First-principles data

Task: estimate the MACE-MPA-0 (machine-learned potential) result for the neutral O_{i} defect in tetragonal Ba2N2Zn [I4/mmm, No. 139] (vs. pure elements, 25 atoms/cell).
Answer: formation energy -2.47 eV

Q: What does PBEsol+SOC give for O substituting for P (6-fold site) in MgFe6P4 [P-6m2] (1 in 12) (remark: doubtful: the result may owe much to the strain of another method's geometry)?
A: The largest orbital moment on one atom, in size is 0.067 μB.

Task: estimate the vdW-DF3-opt2 result for the Pb_{Ga} defect in hexagonal BaGa2Ir [P63/mmc, No. 194] (1/16 substitution).
Answer: density of states within about 0.4 eV of the Fermi level 0.692 states/eV per atom

Task: estimate the DFT (PBEsol) result for the F_{N} defect (next to 3 Ta and 3 V) in hexagonal N4NbTaV2 [P-6m2, No. 187] (1/16 substitution).
Answer: substitution energy 1.49 eV

Q: What does DFT (PBEsol) give for the tetragonal NpOSe(100) surface [P4/nmm, No. 129] (film thickness 3.8 Å)?
A: The surface energy is 0.59 J/m².

Q: What does HSE06 hybrid DFT give for hexagonal AlC2Hf4Te [P-6m2, No. 187] (remark: doubtful: it includes the strain energy of another functional's geometry)?
A: The formation energy is -0.85 eV per atom.

Q: What does BLYP give for hexagonal Ni2SbZr [P63/mmc, No. 194]?
A: The density of states within about 0.4 eV of the Fermi level is 0.628 states/eV per atom.

Q: What does r2SCAN meta-GGA give for the trigonal BaCl6InLi(11-20) surface [P312, No. 149] (film thickness 9.9 Å)?
A: The ionization energy is 7.54 eV.

Q: What does r2SCAN meta-GGA give for Ti substituting for Y (14-fold site) in MgY4Rh5 [P4/mmm] (1 in 16)?
A: The lattice constant a is 3.348 Å, the lattice constant c is 16.63 Å, the mean distance from the doped site to its 14 nearest neighbours is 3.004 Å and the change in volume per atom is -1.406 %.

Task: estimate the optB86b-vdW result for tetragonal Ag4ScY [P4/mmm, No. 123] (remark: doubtful: it includes the strain energy of another functional's geometry).
Answer: formation energy -0.33 eV per atom

Q: What does DFT (PBEsol) give for the tetragonal Al2AsBP2(100) surface [I-4m2, No. 119] (film thickness 5.5 Å) (remark: doubtful)?
A: The work function is 5.12 eV.

Task: estimate the r2SCAN meta-GGA result for a neutral Zn-on-Al antisite in BaPdZnAl [R3m] (32-atom cell).
Answer: density of states within about 0.4 eV of the Fermi level 0.651 states/eV per atom

As measured, SZn (P63mc) has a band gap of 3.85 eV (4H).
Q: What does DFT-LDA give for 4H-SZn?
A: The theoretical widest gap near the Fermi level is 1.839 eV and the theoretical gap between filled and empty levels is 1.839 eV.

Q: What does r²SCAN+D3(BJ)-ATM give for hexagonal SbSc2Se [P-6m2, No. 187]?
A: The density of states within about 0.4 eV of the Fermi level is 0.472 states/eV per atom.

Q: What does SG4 give for the neutral Zn_{P} defect (5-fold site) in tetragonal Ca2Ir4P3Zn [P-4m2, No. 115] (30-site supercell)?
A: The density of states within about 0.4 eV of the Fermi level is 0.367 states/eV per atom.

Task: estimate the r2SCAN meta-GGA result for the monoclinic GaIn2Te3(100) surface [C2/m, No. 12] (film thickness 12.8 Å).
Answer: work function 4.51 eV

Q: What does DFT (PBEsol) give for cubic CoNiZnZr [F-43m, No. 216]?
A: The volume is 13.4 Å³ per atom.

Task: estimate the r²SCAN+rVV10 result for monoclinic Cu5Pd3Sn3 [Cm, No. 8] (remark: doubtful: the cell and its end members may not have kept one structure).
Answer: energy of mixing from Pd8Sn3 and Cu8Sn3 in the C2/m structure -60.32 meV/atom

Task: estimate the HSE06 hybrid DFT result for the tetragonal CuTa(110) surface [P4/nmm, No. 129] (film thickness 7.9 Å).
Answer: theoretical band gap 0.00 eV

Task: estimate the r²SCAN+SOC result for the Sb_{S} defect (next to 3 Nb) in a sheet of Nb2NiS4Se2 (1/12 substitution) (remark: doubtful).
Answer: work function 5.15 eV

Task: estimate the r2SCAN meta-GGA result for the monoclinic Se4Sn5(010) surface [P21/c, No. 14] (film thickness 11.4 Å).
Answer: electron affinity 4.20 eV

Q: What does WC give for the tetragonal AsCuGa2Te2(100) surface [I-4m2, No. 119] (film thickness 8.3 Å) (remark: doubtful: the gap is so narrow that the bands may be crossed or inverted)?
A: The theoretical band gap is 0.04 eV.

When undoped Ni3O8V2 (Kagome staircase, commensurate antiferromagnetic state, Cmce) is measured, the band gap is 2.35 eV (single crystal, 1.6 K, optical absorption).
Q: What does HSE06 hybrid DFT give for the Al_{V} defect in orthorhombic Ni3O8V2 [Cmce, No. 64] (1/4 substitution)?
A: The theoretical widest gap near the Fermi level is 0.991 eV, the theoretical gap between filled and empty levels is 0.764 eV, the net spin moment of the cell is 10 μB and the largest spin moment on one atom is 1.712 μB.

Q: What does DFT (PBEsol) give for La2Zn2SiGe [C2/m]?
A: The volume is 22.0 Å³ per atom.